Simulation summary

ZnO in I4/m
functional: the study of doping limits (r²SCAN, against HSE06's band edges)
n-type doping limit below the conduction-band bottom: -1.28 eV

HfZn<sub>3</sub> in Pm-3m
functional: r2SCAN meta-GGA
density: 9.74 g/cm³
energy above competing phases: 26 meV/atom
cohesive energy: 2.91 eV/atom
states at Fermi level: 0.57 per eV per atom

CsPd<sub>2</sub>Si<sub>2</sub> in I4/mmm
functional: r2SCAN meta-GGA
shear modulus: 11 GPa
Young's modulus: 31 GPa

La31SnO32Se8S16 in Cm
functional: HSE06 hybrid DFT
calculated band gap: 1.79 eV

Mo3Ga3Si2As in C2, (20-1) surface
functional: r2SCAN meta-GGA
remark: on (20−1), next to Mo
barrier to splitting adsorbed H2 in r2SCAN: 0.15 eV
transition-state energy for splitting H2 in r2SCAN: -0.51 eV
energy of H2's fragments side by side in r2SCAN: -0.71 eV

ZrAs in Cmcm, (110) facet
functional: r2SCAN meta-GGA
surface energy: 0.93 J/m2

MnAg<sub>3</sub>In<sub>2</sub> in Pm
functional: DFT (PBEsol)
shear modulus: 34 GPa
Young's modulus: 91 GPa

ZnTaNbO<sub>6</sub> in C2/m
functional: r²SCAN0
net moment: 0.00 μB/atom

Er<sub>2</sub>Pt<sub>9</sub>Ga<sub>3</sub> in Cmcm, (110) facet
functional: RPBE
adsorption energy of H by RPBE: -0.32 eV
adsorption energy of OH by RPBE: -0.44 eV
adsorption energy of H less that of OH by RPBE: 0.13 eV

NaBC in P6<sub>3</sub>/mmc
functional: HSE06 hybrid DFT
calculated band gap: 1.82 eV

Sb<sub>2</sub>(SeO<sub>6</sub>)(SO<sub>4</sub>)<sub>2</sub> in R-3
functional: r²SCAN+rVV10
calculated least direct gap: 2.58 eV

MgScInS<sub>4</sub> in P-4m2, (211) facet
functional: r²SCAN+rVV10
remark: may be polar
surface energy: 0.86 J/m2

NaLuCl<sub>4</sub> in Pbcn
functional: r2SCAN meta-GGA
energy of formation: -2.41 eV/atom

ScWB<sub>2</sub> in Cmcm
functional: r2SCAN meta-GGA
bulk modulus: 195 GPa

W<sub>3</sub>Mo<sub>3</sub>Al<sub>2</sub> in R32, (02-21) facet
functional: r2SCAN meta-GGA
surface energy: 3.32 J/m2

Ti<sub>9</sub>C<sub>8</sub>As<sub>2</sub> in P-3m1
functional: DFT (PBEsol)
energy of formation: -0.85 eV/atom

LiVO<sub>2</sub> in P6<sub>3</sub>/mmc
functional: r2SCAN meta-GGA
net moment: 0.00 μB/atom

Be<sub>4</sub>TeO<sub>7</sub> in P6<sub>3</sub>mc, (21-30) facet
functional: r2SCAN meta-GGA
surface energy: 1.82 J/m2

LiAuF4 in Cmc21
functional: r²SCAN+rVV10
volume: 12.5 Å³/atom
lab value: LiAuF4 (C2/c): volume 12.22 Å³/atom (diffraction)

Li<sub>2</sub>GeO<sub>3</sub> in C2/c
functional: DFT (PBEsol)
bulk modulus: 118 GPa

TlBaSnTaO6 in F-43m, (311) surface
functional: r2SCAN meta-GGA
remark: may be polar
surface energy: 1.15 J/m2

LaReIrSi<sub>2</sub> in I-4m2
functional: r2SCAN meta-GGA
energy of formation: -0.82 eV/atom

Si<sub>2</sub>BP in I-42d
functional: DD-RSH-CAM
calculated excess of the least direct gap over the band gap by DD-RSH-CAM: 0.00 eV

ThTe<sub>2</sub> in Pnma
functional: r²SCAN+rVV10
volume: 31.5 Å³/atom